First-principles data

According to r²SCAN, NaBrF (I4/mmm, tetragonal) has a computed band gap of 1.13 eV. According to r²SCAN, Sn5STe4 (R-3m) has a formation energy of -0.28 eV per atom. According to GGA-PBEsol, hexagonal FeGe (P6/mmm) has a transverse speed of sound in a polycrystal of 3.252 km/s and an elastic Debye temperature of 450.7 K. Experimentally, FeGe (cubic B20, P213) has a Debye temperature of 390 K (single crystal, calorimetric, low-temperature specific heat). At the GGA-PBEsol level, Sr2FeIr4Ge3 (P-4m2) (+1.5% uniaxial strain along [110]) shows a magnetic moment of 0.31 μB per atom. At the SevenNet-l3i5 (machine-learned potential) level, corundum-type Mg4Ta2O9 (P-3c1) (+2% biaxial strain in the (11-20) plane, other dimensions held) shows an energy relative to the unstrained cell of 8.892 meV/atom and a mean in-plane stress, positive in tension of 6.150 GPa. At the TM level, ScIn$_3$S$_6$ (R-3, rhombohedral) shows a hole mass (harmonic mean over directions) of 0.940 m_e. According to r²SCAN, NbS (P-6m2, hexagonal) (+1.5% uniaxial strain along [1-100]) has a density of states within about 0.2 eV of the Fermi level of 0.607 states/eV per atom, a mean Fermi velocity of 5.692 10⁵ m/s, an energy relative to the unstrained cell of 2.661 meV/atom and a uniaxial stress, positive in tension of 3.500 GPa. At the PET-OMat-S (machine-learned potential) level, TaMnPd6 (P-6m2) shows a lowest optical phonon at the zone centre (negative if imaginary) of 66.64 cm⁻¹. According to r²SCAN, YbHg$_2$P$_2$ (P-3m1, trigonal) (remark: doubtful: the average over energy may be far from the value at the Fermi level itself, and can even change the other way) has a density of states within about 0.2 eV of the Fermi level of 0.970 states/eV per atom. At the r²SCAN level, W$_3$Ta$_2$MoAl$_2$ (Pm, monoclinic) shows a density of states within about 0.2 eV of the Fermi level of 0.493 states/eV per atom. According to EAM (force field), Pd$_7$Pb (Fm-3m, cubic) (on the lattice of Ag7Pb) has a bulk modulus of 65 GPa. According to r²SCAN, tetragonal InTe (I4/mcm, tetragonal) (+2.4% uniaxial strain along [001]) has a volume of 33.7 Å³ per atom. As measured, unstrained InTe (Fm-3m) has a volume of 29.22 Å³/atom (diffraction). According to PET-OMat-S (machine-learned potential), Cr$_5$Ir (P4/mmm, tetragonal) (-2% biaxial strain in the (100) plane) has a volume of 11.8 Å³ per atom. According to LDA, C$_{17}$H$_{22}$B$_{10}$ (P-1, triclinic) (at 1 GPa) has a computed band gap of 1.77 eV. At the GGA-PBEsol level, Ta$_2$Nb$_7$ (C2/m, monoclinic) (at 8 GPa) shows a density of states within about 0.2 eV of the Fermi level of 1.342 states/eV per atom. According to HSE, Sr$_2$CaNP (Imma, orthorhombic) (remark: doubtful: it includes the strain energy of another functional's geometry) has a formation energy of -0.94 eV per atom.